Computed values

compound	symmetry	case	theory	remark	result	observed
CaZn2P2	P-3m1, No. 164	-	LAK	-	formation energy -0.85 eV/atom	-
orthorhombic CsPbBr3	-	-	r2SCAN-L	-	lattice constant a 8.494 Å; lattice constant b 11.790 Å; lattice constant c 8.036 Å	a = 5.874 Å (perovskite, on the paper's own axes)
tetragonal spinel LiZnNbO4	P4322	-	DFT (r2SCAN)	-	lattice constant a 6.075 Å; lattice constant c 8.356 Å	a = 6.08, c = 8.399 Å (diffraction)
CsYCdSe3	Cmcm, No. 63	-	revPBE	-	formation energy -1.35 eV/atom	-
wurtz-stannite AgCd2GaS4	-	single point on the r2SCAN geometry	G₀W₀@PBE	-	calculated least direct gap 2.13 eV	band gap 2.15 eV (300 K)
orthorhombic SiP	Cmc21, No. 36	at the r2SCAN+rVV10 geometry	DD-r2SCANH	-	calculated least direct gap 2.15 eV	band gap 1.71 eV
brown phase BaNd2CuO5	-	-	revPBE+D3	4f moments left out	magnetic moment 0.11 μB/atom	-
rhombohedral Sb2Te3	R-3m, No. 166	at the r2SCAN+rVV10 geometry	RPA	-	cohesive energy 2.54 eV per atom	cohesive energy 2.53 eV per atom (heats of formation)
Pt2B	P63/mmc, No. 194	-	DFT (PBEsol)	-	lattice constant a 2.900 Å; lattice constant c 10.336 Å	-
hexagonal Sc3In	P63/mmc	-	MS2	-	spin moment of Sc 0.38 μB	ordered moment 0.066 μB (for Sc, magnetisation)
karrooite (MgTi2O5)	-	-	DFT-LDA	-	formation energy -3.34 eV/atom	formation enthalpy -2509 kJ/mol, or -3.251 eV/atom (298 K, NIST-JANAF thermochemical tables)
PbFeO(BO3)	Pnma, No. 62	-	DFT (PBE)	-	spin moment of Fe 3.51 μB	-
PbCl2-type ThS2	-	-	vdW-DF3-opt2	-	lattice constant a 7.247 Å; lattice constant b 4.251 Å; lattice constant c 8.626 Å	a = 7.263, b = 4.267, c = 8.617 Å (diffraction, on the paper's own axes)
Na3Li(SO4)2·6H2O	R3c, No. 161	-	B3LYP	-	formation energy -1.42 eV/atom	-
hexagonal HoMnO3	P63cm, No. 185	-	BLYP	in its own antiferromagnetic order; 4f moments left out	magnetic moment 0.00 μB/atom	-
Bi3O4Cl	C2/c, No. 15	single point on the r2SCAN geometry	G₀W₀@r2SCAN, plus r2SCAN's shift by spin-orbit coupling	-	calculated least direct gap 3.83 eV	-
K2Sn2S5	C2/c	-	SCAN	-	volume 26.6 Å³/atom	-
CsIO3	R3m, No. 160	single point on the r2SCAN geometry	G₀W₀@PBE	-	calculated least direct gap 5.23 eV	band gap 4.2 eV (powder)
EuTiO3	Pm-3m, No. 221	-	optB88-vdW	-	volume 12.0 Å³/atom	volume 11.91 Å³/atom (diffraction)
α-Zn3P2	P42/nmc	-	OFR2	-	volume 18.0 Å³/atom	volume 18.59 Å³/atom (diffraction)
Hg3AsS4Br	P63mc, No. 186	-	PBE+D3	-	volume 24.9 Å³/atom	-
HgCr2Se4	Fd-3m, No. 227	-	BLYP	-	longitudinal speed of sound 3.79 km/s; transverse speed of sound 1.99 km/s; Debye temperature 226 K	Debye temperature 540 K (spinel, high temperature range)
Ba2ZrS4	I4/mmm, No. 139	-	DFT (r2SCAN)	-	cohesive energy 5.30 eV per atom	-
GdRh2Si2	I4/mmm, No. 139	-	r2SCANh	-	volume 16.3 Å³/atom	-